Simulation summary

BiIn6Sb2Se3 in C2/m was studied in GGA-PBEsol, where its mean density of states in a window of roughly ±0.4 eV centred on EF equals 0.338 states/eV per atom, its G_VRH equals 26.46 GPa, its modulus of elasticity (Hill average) equals 68.82 GPa, its frequency of the highest optical mode at Γ in the computed cell equals 163.9 cm⁻¹, its Hill-averaged Poisson ratio equals 0.300 and its polycrystalline longitudinal sound velocity equals 3.576 km/s. NbZnF6 in P312 was studied in GGA-PBEsol, where its lowest zone-centre optic mode frequency (negative when imaginary) equals 107.2 cm⁻¹. A neutral In-on-Mg antisite in Mg3Rh3In in R-3m (28-atom cell, from the pure elements) was studied in SCAN+rVV10 (remark: doubtful: it includes the strain energy of another functional's geometry), where its defect formation enthalpy ΔHf equals -0.22 eV. Within r2SCAN+D3(BJ), Ga2TeSe in P63mc is found to have a computed band gap of 0.90 eV. Experimentally, GaTe0.5Se0.5 (alloy, monoclinic, C2/m) has a band gap of 1.8 eV (nanostructure, photoluminescence).